MS-PBEl predicts that Zr2NbTaN4 (space group Pmm2) has an E<sub>form</sub> of -1.28 eV per atom.
HSE gives tetragonal YPtAu<sub>2</sub> (space group P4/mmm, no. 123) an electronic density of states near the Fermi level (within about 0.2 eV) of 0.517 states/eV per atom, an average Fermi velocity of 6.069 10⁵ m/s, a C<sub>11</sub> of 150.5 GPa, a C<sub>12</sub> of 125.0 GPa, a C<sub>13</sub> of 116.7 GPa and a C<sub>33</sub> of 124.2 GPa.
GFN1-xTB (tight binding) gives Ga5SbAs4 (space group I-4) (remark: without LO-TO splitting) an ω<sub>max</sub>(Γ) of 222 1/cm.
HSEsol gives BaSrCdAs2 (space group Cmc21) (-3% biaxial strain in the (001) plane) a calculated lowest direct band-gap energy E<sub>dir</sub> of 1.153 eV, a strain energy E<sub>s</sub> of 16.30 meV/atom and an average of the two in-plane principal stresses (tension taken as positive) of -3.020 GPa.
vdW-DF-C09 gives TiGe (space group P63/mmc) an E<sub>form</sub> of -0.46 eV per atom.
r²SCAN gives monoclinic CaCdAl<sub>8</sub>O<sub>14</sub> (space group C2, no. 5) (remark: without LO-TO splitting) an ω<sub>max</sub>(Γ) of 933 1/cm.
GAM predicts that HfSiO4 (space group P63mc) has an E<sub>form</sub> of -2.80 eV per atom. Measurements on HfSiO4 (hafnon (zircon structure), I41/amd) find a formation enthalpy of -2050.6 kJ/mol (298 K, drop solution calorimetry).
GGA-PBEsol gives tetragonal W<sub>4</sub>Al<sub>3</sub> (space group I4/mmm, no. 139) a C<sub>33</sub> of 329.9 GPa, a C<sub>44</sub> of 120.8 GPa, a ν (Hill average) of 0.278, a longitudinal sound velocity v<sub>l</sub> (polycrystalline) of 5.333 km s⁻¹, a S-wave velocity of the polycrystalline material of 2.957 km s⁻¹ and an elastic-constant Debye temperature T<sub>D</sub> of 395.4 K.
WC predicts that NaSc2BiO6 (space group R3) (at 4 GPa) has a calculated lowest direct band-gap energy E<sub>dir</sub> of 2.165 eV.
r²SCAN predicts that trigonal TaNb<sub>2</sub>N<sub>3</sub> (space group P31m, no. 157) has an E<sub>form</sub> of -0.90 eV per atom.
GGA-PBEsol predicts that tetragonal Zn<sub>2</sub>PBr (space group I-42d, no. 122) (-1.5% uniaxial strain along [001], other dimensions held) has a strain energy E<sub>s</sub> of 1.207 meV/atom and a σ<sub>uniaxial</sub> (tensile > 0) of -1.133 GPa.
r²SCAN predicts that trigonal RaInO<sub>6</sub>I (space group P312, no. 149) has a cell volume per atom of 16.8 Å3/atom.
PET-OMAD-S (machine-learned potential) gives cubic spinel Ge<sub>3</sub>N<sub>4</sub> a cell volume per atom of 9.9 Å3/atom.
r²SCAN predicts that orthorhombic LaGeN<sub>2</sub>F (space group Cmcm, no. 63) (-0.8% uniaxial strain along [100]) (remark: without LO-TO splitting) has an ω<sub>max</sub>(Γ) of 979 1/cm.
PET-OMat-S (machine-learned potential) gives tetragonal BaGa<sub>4</sub>Si<sub>3</sub> (space group P4/mmm, no. 123) a lowest Γ-point phonon frequency excluding acoustic modes (imaginary reported as negative) of 72.04 1/cm.
DD-PBE0 predicts that orthorhombic BaCaZnTe<sub>3</sub> (space group Cmcm, no. 63) (+2.25% shear strain between [001] and [100]) has a calculated lowest direct band-gap energy E<sub>dir</sub> of 2.456 eV.
SCAN+rVV10 predicts that tetragonal Ni<sub>5</sub>SiAs (space group P4/mmm, no. 123) has an electronic density of states near the Fermi level (within about 0.2 eV) of 0.522 states/eV per atom.
HSEsol gives wurtzite BeS (space group P63mc) a calculated VBM–CBM gap of 4.42 eV. As measured, BeS (F-43m) has a band gap of 5.5 eV.
BEEF-vdW gives orthorhombic Pt<sub>3</sub>In (space group Cmmm, no. 65) a cell volume per atom of 17.1 Å3/atom. Experimentally, Pt3In (Pm-3m) has a volume of 15.86 Å³/atom (diffraction).
r²SCAN predicts that orthorhombic Ti<sub>2</sub>Cr (space group Cmcm, no. 63) (+2.4% uniaxial strain along [010], other dimensions held) has a mean nearest-neighbor separation of 2.483 Å, a d<sub>min</sub>(Ti–first shell) of 2.481 Å and a maximum distance from Ti to its first-shell neighbors of 3.068 Å.
HSE predicts that rhombohedral RbIrF<sub>6</sub> (space group R-3m, no. 166) has a cell volume per atom of 17.4 Å3/atom.
HSE predicts that HfCr2N (space group P4/nmm) has a cell volume per atom of 11.7 Å3/atom.
GGA-PBEsol predicts that cubic W (space group Pm-3n, no. 223) (+1.2% biaxial strain in the (110) plane) (remark: without LO-TO splitting) has an ω<sub>max</sub>(Γ) of 250 1/cm.
PET-OMAD-S (machine-learned potential) predicts that tetragonal TiMo<sub>3</sub> (space group P4/mmm, no. 123) has a K<sub>0</sub> of 206 GPa.
r2SCAN+D3(BJ) gives rock-salt MgSe (space group Fm-3m, no. 225) a cell volume per atom of 20.1 Å3/atom.
r²SCAN gives Mg2Ge (space group P-62m) a cell volume per atom of 19.9 Å3/atom.
r²SCAN predicts that MgCd3O4 (space group P-43m) (-0.75% uniaxial strain along [110]) (remark: without LO-TO splitting) has an ω<sub>max</sub>(Γ) of 506 1/cm.
BLYP predicts that RhNiCuAl3 (space group Amm2) (remark: doubtful: it includes the strain energy of another functional's geometry) has an E<sub>form</sub> of -0.48 eV per atom.
PET-OMAD-S+D3(BJ) (machine-learned potential) gives rhombohedral Hg<sub>2</sub>Zn<sub>3</sub>SeTe<sub>4</sub> (space group R3m, no. 160) a C<sub>44</sub> of 14.13 GPa, a ν (Hill average) of 0.356, a longitudinal sound velocity v<sub>l</sub> (polycrystalline) of 3.266 km s⁻¹, a S-wave velocity of the polycrystalline material of 1.545 km s⁻¹ and an elastic-constant Debye temperature T<sub>D</sub> of 169.7 K.
r²SCAN predicts that monoclinic LiCdAlS<sub>3</sub> (space group Cm, no. 8) has a lowest Γ-point phonon frequency excluding acoustic modes (imaginary reported as negative) of 72.75 1/cm.
vdW-DF-C09 predicts that orthorhombic Rb<sub>2</sub>LiBi (space group Cmcm, no. 63) (-2% biaxial strain in the (001) plane) has a lowest Γ-point phonon frequency excluding acoustic modes (imaginary reported as negative) of 41.76 1/cm.
SOGGA11 predicts that orthorhombic ordered Zn<sub>0.75</sub>Cd<sub>0.25</sub>Te (space group Amm2, no. 38) has an ε<sub>s</sub> of 9.2.